Computed values

crystal & space group & case & functional & remark & calculated band gap [eV] & expt. \\
\hline
Cu2GeHfO4 & No. 164 & - & DFT-PBE & - & 0.00 & - \\
CaGaGeH & No. 156 & (0001) biaxial strain, ε = +2% & DFT (LDA) & doubtful: the gap is so narrow that the bands may be crossed or inverted & 0.14 & - \\
TiReS4 & No. 187 & - & PBEsol+D3(BJ)-ATM & - & 0.00 & - \\
Al5P2As3 & No. 160 & - & HSE03 & - & 1.85 & - \\
SnSi7C8 & Cm & +3% shear strain between [001] and [010] & LAK & - & 2.17 & - \\
clinopyroxene MgGeO3 & No. 15 & - & PBE+D3(BJ) & - & 2.68 & MgGeO3 (Pbca): optical gap = 5.68 eV (polycrystal, 295 K, diffuse reflectance) \\
CoPt2NiSi4 & No. 6 & (001) biaxial strain, ε = +1.5% & DFT (r2SCAN) & - & 0.00 & - \\
Mg8S4Se3Te & No. 156 & - & B3LYP & - & 2.67 & - \\
KBiHf2O6 & Pmm2 & -3% uniaxial strain along [010] & DFT (r2SCAN) & - & 3.93 & - \\
ZrCo6Ge6 & No. 191 & (0001) biaxial strain, ε = -1.5% & DFT-PBE & - & 0.00 & - \\
FeSi-type OsSi & P213 & - & DFT-PBEsol & - & 0.50 & band gap = 0.34 eV (cubic FeSi type, 300 K) \\
GaVO4 & No. 65 & keeping the AlVO4 lattice & LAK & - & 0.79 & - \\
Ga3AlP4 & No. 115 & - & DFT-PBEsol & - & 1.46 & - \\
Sn3Si2GeO12 & No. 3 & at p = 2.5 GPa & HSE06@PBE & - & 3.70 & - \\
KLiH2O2 & Pm & -2% biaxial strain in the (100) plane & PBE+D3 & - & 3.05 & - \\
zincblende BeS & No. 216 & - & GW (G₀W₀@LDA) & - & 4.59 & band gap = 5.5 eV \\
CdS & P63mc & on the lattice of CdSe & r2SCANh & - & 1.79 & unstrained CdS (P63mc): band gap = 2.4 eV (295 K) \\
HfTi5C2N2 & No. 5 & - & DFT-PBEsol & - & 0.00 & - \\
TaW3C2N2 & No. 25 & (001) biaxial strain, ε = +2% & DFT-PBEsol & - & 0.00 & - \\
In2GaAlO6 & R3 & +3% uniaxial strain along [0001], other dimensions held & DFT-PBE & - & 1.78 & - \\
BaCd2P2 & No. 164 & - & DFT-PBE & - & 0.68 & band gap = 1.46 eV (powder, photoluminescence) \\
Ag2CuSn & No. 187 & keeping the Pd2CuSn lattice & DFT-PBEsol & - & 0.00 & - \\
wurtzite MgTe & No. 186 & - & DFT-PBEsol & - & 2.39 & band gap = 3.49 eV (β, wurtzite, direct) \\
K4BiPO5 & No. 38 & - & rev-vdW-DF2 & - & 0.00 & - \\